First-principles data

At the r2SCAN meta-GGA level, the (0001) surface of geikielite (MgTiO3) (R-3) (9.4 Å film) shows a surface formation energy of 2.1 J m⁻².
According to DFT (PBEsol), the (110) surface of rock-salt NbC (9.4 Å slab) has a DOS near E_F (about ±0.2 eV) of 0.417 states/eV per atom.
According to vdW-DF2, rhombohedral CuCrSe2 (R3m) (remark: doubtful: it includes the strain energy of another functional's geometry) has an enthalpy of formation of -0.3 eV/atom.
At the DFT (PBEsol) level, rhombohedral AuInO2 (R-3m) shows a DOS near E_F (about ±0.2 eV) of 0.173 states/eV per atom and a Fermi velocity averaged over the Fermi surface of 1.902 10⁵ m/s.
According to EAM (force field), a neutral Ti vacancy in Ti (Fm-3m) (27-atom cell, from the pure elements) has a defect formation enthalpy ΔH_f of 1.9 eV. Experiment gives Ti (P63/mmc) a vacancy formation energy of 1.27 eV.
At the DFT (PBEsol) level, rhombohedral Zr2IrAuSn2 (R3m) shows an average electron effective mass of 0.61 m_0.
According to DFT-LDA, a thin (100)-oriented layer of HfWNi4 (~8 Å thick ({001} of the parent tetragonal lattice), outermost Ni replaced by Fe) has a net spin moment of 0.5 μB per atom.
At the DFT (PBEsol) level, the (100) surface of MnP-type IrSi (5.5 Å slab) shows an electron work function of 5.3 eV. Experiment gives IrSi (Pnma) a work function of 5.08 eV (photoemission in UHV).
According to DFT-LDA, orthorhombic NbVO4 (F222) has a DOS near E_F (about ±0.4 eV) of 0.558 states/eV per atom, a degree of spin polarisation around E_F of 78.60 % and a largest local magnetic moment (spin contribution) of 1.532 μ_B.
At the GFN1-xTB (tight binding) level, Al3GaP4 (P-43m) shows an atomic volume of 22 Å³ per atom.
At the DFT (PBEsol) level, orthorhombic In2BN3 (Cmc21) shows a directionally averaged hole effective mass (harmonic mean) of 0.790 m_0 and an InN–BN mixing energy (P63mc endmembers as reference) of 206.4 meV per atom.
According to PET-OMat-S (machine-learned potential), Si5C3 (P-43m) has an ω_max(Γ) of the simulation cell of 680.2 cm^-1.
At the DFT (PBEsol) level, tetragonal LaRhSi3 (I4mm) shows an enthalpy of formation of -0.9 eV/atom.
According to DFT-LDA, the (11-20) surface of trigonal SnSi3 (P3m1) (4.1 Å layer with hydrogen surface passivation) (remark: doubtful: it includes the strain energy of another functional's geometry) has an E_surf with the bulk solid and H2 molecules as reference states of 0.034 J m⁻².
According to PET-OMat-S (machine-learned potential), monoclinic Pt2SSe3 (P2/m) (remark: doubtful: it includes the strain energy of another functional's geometry) has an enthalpy of formation of -0.4 eV/atom.
At the PBE+D3(BJ) level, the (010) surface of AlGaAs2 (Cm) (4.0 Å film) (remark: doubtful: it includes the strain energy of another functional's geometry) shows a surface formation energy of 0.7 J m⁻².
At the DFT (PBE) level, the (110) surface of cubic YPdGe (F-43m) (11.4 Å slab) shows an electron work function of 3.5 eV.
At the DFT (PBEsol) level, Sb substituting for Hg in K2HgO2 (I4/mmm) (1 in 5) (remark: doubtful) shows a substitution energy of -0.6 eV.
According to DFT (PBEsol), As substituting for C in Si5C (I-4m2) (1 in 5) has a substitution energy of -1.9 eV.
At the DFT-LDA level, the (10-10) surface of cinnabar-type HgSe (6.1 Å slab) (remark: doubtful: it includes the strain energy of another functional's geometry) shows a surface formation energy of 0.4 J m⁻².
According to PBE+D3(BJ), orthorhombic BiSbS2I2 (Pmc21) (remark: doubtful) has a directionally averaged hole effective mass (harmonic mean) of 0.499 m_0.
At the r2SCAN meta-GGA level, a hafnium-on-tantalum substitution in orthorhombic TaW (Cmmm) (site fraction 1/16) shows a DOS near E_F (about ±0.4 eV) of 0.750 states/eV per atom.
At the HSEsol level, monoclinic In4Ga4As6SbP (Pm) (remark: doubtful: the step to a band edge, which was taken from another method's bands, may not hold here) shows a calculated band gap of 0.0 eV.
According to WC, a thin (010)-oriented layer of SnSiO4 (~10 Å thick ({110} of the parent tetragonal lattice), outermost O replaced by Se) has an electron work function of 5.4 eV.